{"compound": "LiY8Cu3P4O8", "space_group": "Aem2", "method": "HSE06", "calculated E_gap [eV]": 1.01}
{"compound": "monoclinic Cu2 Ga2 Se3 Te1", "space_group": "C2", "method": "r2SCAN", "V/N [Å³ per atom]": 23.1}
{"compound": "triclinic Ba1 O3 Ti1", "space_group": "P-1", "method": "HSE06", "V/N [Å³ per atom]": 17.8, "experiment": "Ba1 O3 Ti1 (R3m): volume = 12.83 Å³/atom (diffraction)"}
{"compound": "In2V3Cl8", "space_group": "P63mc", "method": "r2SCAN+rVV10", "formation enthalpy [eV per atom]": -1.49}
{"compound": "orthorhombic O2 Sr1 Zn1", "space_group": "Pnma", "method": "HSE06", "calculated lowest direct bandgap [eV]": 3.90, "experiment": "O2 Sr1 Zn1 (Pnma): band gap = 3.95 eV (nanostructure, optical absorption edge)"}
{"compound": "tetragonal Pd29 Se4", "space_group": "P-42m", "method": "r2SCAN+rVV10", "remark": "the magnetic order is undecided", "maximum magnetic moment on an individual atom [μB]": 0.46, "net magnetization [T]": 0.16, "abs(P(EF)) [%]": 56, "energy gain of the FM state over the most stable alternative spin configuration [meV per magnetic atom]": 0.0}
{"compound": "trigonal Ag1 Mg1 Si1 Te3", "space_group": "P-31m", "method": "r2SCAN+rVV10", "calculated E_gap [eV]": 1.02}
{"compound": "hexagonal Cs4 Mo3 Nb4 O14", "space_group": "P-6", "method": "HSE06", "calculated E_gap [eV]": 1.77}